DFT results

NaBeP (#187)
functional: r2SCAN+rVV10
volume: 17.2 Å³ per atom

Ba5IrGa5 (#187)
functional: r2SCAN
volume: 28.9 Å³ per atom

K2MnSnTe4 (#121)
functional: r2SCAN+rVV10
volume: 33.2 Å³ per atom

LuHf2TaO8 (#36)
functional: PBEsol
volume: 11.4 Å³ per atom

LiCdGa3Sb4 (#23)
functional: r2SCAN+rVV10
volume: 27.1 Å³ per atom

Eu3PI3 (#11)
functional: r2SCAN+rVV10
volume: 35.7 Å³ per atom

CsInS2 (#140)
functional: PBE
volume: 31.9 Å³ per atom

La2MgSb2 (#127)
functional: r2SCAN
volume: 30.6 Å³ per atom

Zn2TaN3 (#36)
functional: r2SCAN
volume: 12.6 Å³ per atom

CdC2O4 (cadmium oxalate) (#141)
functional: r2SCAN+rVV10
volume: 11.7 Å³ per atom
experiment: CdC2O4 (P21/c): volume 11.66 Å³/atom (293 K, diffraction)

ThVN3 (#221)
functional: r2SCAN
volume: 11.4 Å³ per atom

Li4Mo5O10 (C2)
functional: r2SCAN+U
volume: 10.8 Å³ per atom

Te2Br (ditellurium bromide) (#12)
functional: r2SCAN+rVV10
volume: 34.4 Å³ per atom
experiment: Te2Br (Pnma): volume 31.98 Å³/atom (diffraction)

TlTaF6 (#166)
functional: PBE
volume: 18.9 Å³ per atom

TiNiSi (#186)
functional: r2SCAN
volume: 13.8 Å³ per atom
experiment: TiNiSi (Pnma): volume 13.19 Å³/atom (diffraction)

Na2(NO2)(NO3) (#1)
functional: PBEsol
volume: 13.8 Å³ per atom